Co2Fe3Sn3 (space group Pmmm) by PBEsol => magnetic moment per atom 0.82 μB per atom
NbV2Sb (space group No. 40) by PET-MAD-S 1.6 (machine-learned potential) => ΔEf -0.24 eV/atom
RaSr2PdO5 (space group Immm), +1.6% uniaxial strain along [010], other dimensions held by r2SCAN => nearest-neighbor distance averaged over all atoms 2.244 Å, shortest Ra–X distance (X in the first shell) 2.998 Å, maximum first-shell bond length around radium 3.065 Å
CGa4Cl6O (space group No. 160), at 1 GPa by GW (G0W0 from HSE06) => calculated band gap Eg 4.85 eV
InBi (space group No. 129) by r2SCAN => mean atomic volume 31.5 A^3/atom; vs experimental value: volume 29.88 Å³/atom (diffraction)
SrAuSe2 (space group C2/m) by MACE-MPA-0 (machine-learned potential) (remark: without LO-TO splitting) => highest Γ-point phonon frequency 208 1/cm
GeSb4Se7 (space group P-3m1), at 4 GPa by vdW-DF-cx => calculated band gap Eg 0.00 eV
TiSe (space group No. 62), (001)-plane biaxial strain: -1.2% by LAK => N(E) within ~0.2 eV of EF 0.490 states/eV per atom